First-principles data

- Ca2Pt2Ge (Fdd2): r²SCAN energy of formation -1.02 eV per atom
- YTh2B6C3 (P6/mmm): r²SCAN energy of formation -0.63 eV per atom
- Sc4P3Te (P63/mmc): r²SCAN energy of formation -1.67 eV per atom
- CoSn3 (Cmce), spin-restricted: r2SCAN+rVV10 energy of formation 0.04 eV per atom
- V3AlC2 (P6_3/mmc): r²SCAN energy of formation -0.61 eV per atom
- Ga2GeTe (I-42d): r²SCAN energy of formation -0.24 eV per atom
- LiAlSeS (Pmm2): r2SCAN+rVV10 energy of formation -1.33 eV per atom
- ZrRhSb (P6_3/mmc): r2SCANh energy of formation -0.86 eV per atom
- Magnéli phase V5O9: r2SCAN+rVV10 energy of formation -2.72 eV per atom [expt.: formation enthalpy -3393 kJ/mol, or -2.512 eV/atom (powder, 298.15 K, combustion calorimetry)]
- TlTmTe2 (R-3m): HSEsol energy of formation -1.18 eV per atom
- Ni3Si (P63/mmc): r²SCAN energy of formation -0.41 eV per atom [expt.: Ni3Si (Pm-3m): formation enthalpy -0.3863 eV/atom (298 K)]
- Y2SiSe (Cmcm): r2SCAN+rVV10 energy of formation -1.51 eV per atom